* PtIrO4 in Cmmm: vdW-DF volume 11.5 Å³ per atom
* IrBa2O4 in I4/mmm, under uniaxial strain of -1.5% in the [100] direction: DFT (LDA) volume 14.5 Å³ per atom
* trigonal Se in P3221: rev-vdW-DF2 volume 25.2 Å³ per atom [experiment: volume = 26.10 Å³/atom (diffraction)]
* MoReP2Cl2 in P-6m2, at 4 GPa: DFT (LDA) volume 15.3 Å³ per atom
* tetragonal Al3Zr: TPSS volume 17.2 Å³ per atom [experiment: volume = 17.28 Å³/atom (diffraction)]
* AuPt in P4/mmm: DFT-PBEsol volume 15.9 Å³ per atom
* WP in P-6m2: revPBE volume 14.8 Å³ per atom [experiment: WP (Pnma): volume = 14.39 Å³/atom (diffraction)]
* LaCo2F8 in I-42m: PBE+U volume 13.2 Å³ per atom
* Rb2K2Mn3O6 in C2/m: PBE+U volume 20.3 Å³ per atom
* TaSiC2 in P3m1, at 6 GPa: DFT-PBEsol volume 11.8 Å³ per atom
* In4NPAs2 in Cm, +1.6% biaxial strain in the (001) plane: DFT-PBEsol volume 24.2 Å³ per atom
* SnTe2 in P63mc: DFT (LDA) volume 30.1 Å³ per atom